{"compound": "K3Se3Cl", "space_group": "Amm2", "method": "r²SCAN+rVV10", "V/N [Å³/atom]": 31.3}
{"compound": "L12 LaSn3", "space_group": "Pm-3m", "experiment": "bulk modulus = 51.5 GPa (295 K, from elastic constants of the neutron phonon dispersion)", "method": "DFT-r2SCAN", "bulk modulus [GPa]": 59}
{"compound": "Zr6Al2N(211) surface", "space_group": "Fm-3m", "method": "DFT-r2SCAN", "work function φ [eV]": 3.64}
{"compound": "Cu2Be9SnTe12(001) surface", "space_group": "P-42m", "method": "DFT-r2SCAN", "surface energy σ [J/m²]": 0.41}
{"compound": "Zr3TiNb4O12N4", "space_group": "Cm", "method": "DFT-HSE06", "formation energy from the elements [eV/atom]": -2.61}
{"compound": "Mg4SnAs2Se3", "space_group": "I-4m2", "method": "DFT-r2SCAN", "density ρ [g/cm^3]": 3.74, "E_hull (compound itself excluded from the hull) [meV atom⁻¹]": 13, "crystal binding energy relative to isolated atoms [eV/atom]": 3.38}
{"compound": "TlCuThTe3", "space_group": "Pnma", "method": "DFT-HSE06", "calculated electronic band gap [eV]": 1.31}
{"compound": "MgBe2O3", "space_group": "Imm2", "method": "HSEsol", "net magnetic moment μ [μB/atom]": 0.00}
{"compound": "LiVRhIn", "space_group": "F-43m", "method": "DFT-r2SCAN", "bulk modulus [GPa]": 142}
{"compound": "Ag3CuSi2Te6", "space_group": "P-1", "method": "strained cells' levels (r²SCAN, without spin-orbit coupling)", "deformation potential constant for holes [eV]": 2.8}
{"compound": "Li2Zn2InGa5As8", "space_group": "Pmm2", "method": "DFT-HSE06", "calculated direct gap E_g^dir [eV]": 1.02}
{"compound": "CsHgSbTe3", "space_group": "Cc", "system": "temperature: 300", "method": "Boltzmann equation in r²SCAN", "avg. lattice thermal conductivity (LTC) at room temperature with the r2SCAN meta-GGA [W m⁻¹ K⁻¹]": 0.35, "300 K lattice thermal conductivity (LTC) in the lowest-κ direction from r2SCAN Boltzmann transport calculations [W m⁻¹ K⁻¹]": 0.21, "ratio of maximum to minimum directional lattice thermal conductivity at room temperature from the Boltzmann transport equation with the r2SCAN functional": 2.02, "⟨Γ/ω⟩ (phonon BTE, r2SCAN, 300 K) [%]": 6.70, "relative coherence contribution to the lattice thermal conductivity at room temperature (BTE, r2SCAN) [%]": 28.00}